DFT results

crystal	space group	case	measured	theory	remark	theoretical energy gap [eV]
Li6PO5I	F-43m, no. 216	-	-	DFT-LDA	-	5.26
SnZrSSe3	-	sheet, +2% uniaxial strain in its plane, at right angles to a shortest lattice vector	-	HSE	-	0.82
open-framework silicon (Si24)	-	+1.12% shear strain between [010] and [100]	unstrained Si (Cmcm): band gap = 1.29 eV (powder, optical absorption edge)	HSE	-	1.06
Pd3Ir2Co	R32, no. 155	-	-	HSE	doubtful: the cell isn't fully relaxed	0.00
CsCr5Se8	C2/m	at 2 GPa	-	GGA-PBEsol	-	0.00
B2Al6N4Sb3As	Cm, no. 8	-	-	HSE	-	0.00
BiSn2Pd8	C2/m, no. 12	+1.6% uniaxial strain along [100]	-	GGA-PBEsol	-	0.00
Rb3SbF6	R3, no. 146	+2% biaxial strain in the (0001) plane, other dimensions held	-	HSE	-	5.73